First-principles data

NiSeSi [Pca2_1] by HSE06 (remark: doubtful) → computed band gap 0.38 eV
Sr2Zn4AlGe3 [P-4m2], neutral Al-on-Zn antisite (site 1 of 3), 30-atom cell, from the pure elements by r2SCAN → formation energy 0.03 eV
La2IrRhB2N2 [P-4m2], (001) surface, 22.5 Å film by PET-OMAD-S (machine-learned potential) → surface energy 0.65 J/m²
AsCa2CdSb [Cmc2_1], (100) slab, 8.8 Å film by HSE06 → ionization energy 3.94 eV
B2 NiMn [Pm-3m] by HSE06 → density of states within about 0.4 eV of the Fermi level 0.124 states/eV per atom, spin polarisation near the Fermi level 98.00 %, largest spin moment on one atom 4.071 μB
cubic perovskite BaFeO3, O-site Cl, 1 in 24 by r²SCAN+rVV10 → density of states within about 0.4 eV of the Fermi level 0.110 states/eV per atom, spin polarisation near the Fermi level 42.24 %, net spin moment of the cell 33.01 μB, largest spin moment on one atom 3.540 μB
C2FeSc [P4/nmm] by MGGAC → magnetic moment 0.49 μB per atom
IrNi2Pt7 [Cm] by r2SCAN (remark: doubtful: it includes the strain energy of another functional's geometry) → formation energy -0.02 eV per atom
AlCu4Ga3O8 [P2/m], neutral Al-on-Ga antisite defect (site 2 of 3), 32-atom cell by r²SCAN+D3(BJ) → computed widest gap near the Fermi level 1.635 eV, computed gap between filled and empty levels 1.635 eV
Mg3Y3CuGe2 [P-62m] by PBEsol → lowest optical phonon at the zone centre (negative if imaginary) 114.8 cm⁻¹
LaAu2GaSn [P4/nmm] by r2SCAN → formation energy -0.73 eV per atom
CoHf3 [Cmcm], neutral Hf vacancy defect (15-fold site), 24-atom cell by SOGGA → density of states within about 0.4 eV of the Fermi level 1.127 states/eV per atom
alpha-PbO2-type stannic oxide [Pbcn], Sn-site Pd, 1 in 8 by DD-PBE0 → computed widest gap near the Fermi level 3.722 eV, computed gap between filled and empty levels 3.722 eV; vs observed: SnO2 (Pbcn): band gap = 3.74 eV (film, optical transmission)
ClCsF6 [R-3] by LDA → electron effective mass 2.52 electron masses
I2La2Sn [R-3m] by rVV10 → computed widest gap near the Fermi level 0.209 eV, computed gap between filled and empty levels 0.209 eV
orthorhombic strontium stannate [Pnma], (001) slab, 11.4 Å film by HSE06 → surface energy 1.28 J/m²
Sr2Pb4TeSe5 [C2] by GLLB-SC → hole mass (harmonic mean over directions) 0.279 m_e
silicon monosulfide [Cmc2_1], 2D sheet, 2 layers by HISS (remark: doubtful: this k-mesh is coarse for a metal) → ionization energy 5.76 eV
GaLaOSe2 [Pca2_1], Ga-site Zn, 1 in 8 by HSE06 → computed widest gap near the Fermi level 2.553 eV, computed gap between filled and empty levels 0.000 eV
NbTa2W5 [I4/mmm], (100) slab, 6.8 Å film by PET-MAD-S 1.6 (machine-learned potential) → surface energy 3.15 J/m²
MgSc3Zn [Cmcm], (010) slab, 9.5 Å film by PBEsol → surface energy 1.40 J/m²
Cd3ClI2Sb [Pm], I-site Br (2-fold site), 1 in 8 by r2SCAN (remark: doubtful) → lattice constant a 7.372 Å
Fe4RhNi3 [Pmma], neutral Rh-on-Ni antisite (site 3 of 3), 32-atom cell, from the pure elements by BEEF-vdW (remark: doubtful: it includes the strain energy of another functional's geometry) → formation energy 0.34 eV
ordered GaP0.5As0.5 [Cm], P-site O (site 1 of 2), under +2% of biaxial strain in the (010) plane ({110} on the underlying cubic axes), 12.5% O by PBEsol → lattice constant a 13.26 Å, lattice constant b 3.837 Å, lattice constant c 6.930 Å, mean distance from the doped site to its 4 nearest neighbours 2.161 Å, change in volume per atom -1.210 %